DFT results

With DFT-r2SCAN, we obtain for K2O11V4 (space group C2) an energy of formation of -2.46 eV/atom.

With G0W0 from r²SCAN, before the exciton, we obtain for B16BaCa3O28 (space group Pm) a theoretical band gap by G0W0, before the exciton of 10.58 eV.

With DFT-r2SCAN, we obtain for KNiO4Sn (space group C2) an energy of formation of -1.58 eV/atom.

With r²SCAN+U, we obtain for La2Ni2O5 (space group C2/c) an energy of formation of -2.55 eV/atom.

With DFT-r2SCAN, we obtain for B2CoNb2 (space group Immm) a density of 8.02 g/cm³ and a cohesive energy of 6.63 eV/atom.

Calculations on Cs2F6HgRh (space group Fm-3m) with DFT-r2SCAN yield a net moment of 0.00 μB/atom.

With DFT-r2SCAN, we obtain for B2Nb2W (space group P4/mbm) a net moment of 0.00 μB/atom.

Calculations on O3SrTc (space group Pm-3m) (j: 0.2, double counting: following, kelvin: 600) with PBEsol+DMFT at 600 K with J = 0.2 eV, paramagnetic yield a paramagnet's gap by DMFT of 0.0 eV, a mass enhancement by DMFT of 1.5, an electronic heat capacity coefficient γ by DMFT, per formula unit of 12.9 mJ/(mol K²), a paramagnet's largest lasting local moment along one axis by DMFT of 0.6 μB and a largest instantaneous local moment along one axis by DMFT of 1.68 μB.

With DFT-r2SCAN, we obtain for HgPt2Zn (space group P4/mmm) a density of 17.17 g/cm³, an energy above competing phases of 49 meV/atom, a cohesive energy of 3.66 eV/atom and a states at Fermi level of 0.23 per eV per atom.

Calculations on Ni5Pr (space group P6/mmm) with DFT-r2SCAN (remark: 4f moments left out) yield a net moment of 0.31 μB/atom.

Calculations on Sr2RhH5 (space group P4/nmm) with an optimally tuned hybrid with spin-orbit coupling yield a theoretical band gap of 1.55 eV.

With r²SCAN+rVV10, we obtain for Rb3S4Ta (space group I-43m) an energy of formation of -1.45 eV/atom.

With r²SCAN+U, we obtain for LiLa2MoO6 (space group P21/c) a theoretical least direct gap of 1.33 eV.

With DFT-PBE, we obtain for O4Tl2W (space group P-3m1) a theoretical least direct gap of 3.56 eV.

Calculations on CdMgS2 (space group Cmmm) with r²SCAN+rVV10 yield a net moment of 0.00 μB/atom.

When AlAsO4 (P3121) is measured, the volume is 13.66 Å³/atom (diffraction). With DFT-r2SCAN, we obtain for AlAsO4 (space group C222_1) a volume of 15.2 Å³/atom.

With DD-r²SCANH, we obtain for F6Li2Si (space group P2_12_12) a theoretical band gap of 15.37 eV.

With r²SCAN+rVV10, we obtain for AlFO (space group Pmmn) a bulk modulus of 84 GPa.

Calculations on ErCoB4 (space group Pbam) with DFT-r2SCAN yield an energy of formation of -0.63 eV/atom.

As measured, K2Sn2O3 (R-3m) has a volume of 21.28 Å³/atom (diffraction). With r²SCAN+rVV10, we obtain for K2Sn2O3 (space group I213) a volume of 20.2 Å³/atom.

Calculations on monticellite (CaMgSiO4) (space group Pnma) with G0W0 from r²SCAN, before the exciton yield a theoretical band gap by G0W0, before the exciton of 8.02 eV.

Calculations on Gd2PBr2 (space group P3m1) with r²SCAN+rVV10 yield a volume of 27.6 Å³/atom.

Calculations on Ge2N3Na (space group Cm) with DFT-r2SCAN yield an energy of formation of -0.31 eV/atom.

With DFT-PBE, we obtain for Cu4MgZr3 (space group Im-3m) a theoretical band gap of 0.00 eV.